crystal, space group, system, functional, remark, result, experiment
Li3SbSe4, I4/mmm, -, r²SCAN, -, atomic volume 21 Å^3/atom, -
HfZr2GeO8, Cmmm, -, MS1, -, atomic volume 12 Å^3/atom, -
BaCaNi2Si2, P4mm, -, r²SCAN, -, D(E) averaged from about 0.2 eV below to about 0.2 eV above E_F 0.626 states/eV per atom, -
Pd3Ni3GeSi5, P4mm, -3.6% uniaxial strain along [110], SevenNet-l3i5 (machine-learned potential), doubtful: it relaxed to a cell whose proportions differ from the given one's by over 8%, elastic strain energy 10.13 meV/atom; σ_uniaxial (tensile > 0) -7.064 GPa, -
Y3Ni4Pb4, Immm, -, MACE-MPA-0 (machine-learned potential), -, atomic volume 21 Å^3/atom, -
LaHfNO2, Imma, at a pressure of 2.5 GPa, r²SCAN, -, calculated bandgap energy 2.7 eV, LaHfNO2 (Pnma) at ambient pressure: band gap = 3.35 eV
WMoGeSi3, P4mm, -, LAK, -, D(E) averaged from about 0.2 eV below to about 0.2 eV above E_F 0.069 states/eV per atom, -
Fe7Al2, P-3m1, at a pressure of 10 GPa, WC, -, net magnetic moment μ 1.4 μ_B/atom, -
Zr3AlN, Cmcm, +1.6% (010) biaxial strain, TM, -, D(E) averaged from about 0.2 eV below to about 0.2 eV above E_F 0.558 states/eV per atom, -
Rb2GeClBr5, I4mm, +0.8% (001) biaxial strain, PBEsol+D3, doubtful, directional harmonic mean hole mass ⟨1/m_h*⟩⁻¹ 1.305 m_0, -
SrNiCoSn2, P4/nmm, -, PET-OMat-S (machine-learned potential), without LO-TO splitting, highest optical phonon frequency at Γ 213 cm⁻¹, -
C40 VSi2, P6422, -, r²SCAN, -, atomic volume 13 Å^3/atom, volume = 12.82 Å³/atom (diffraction)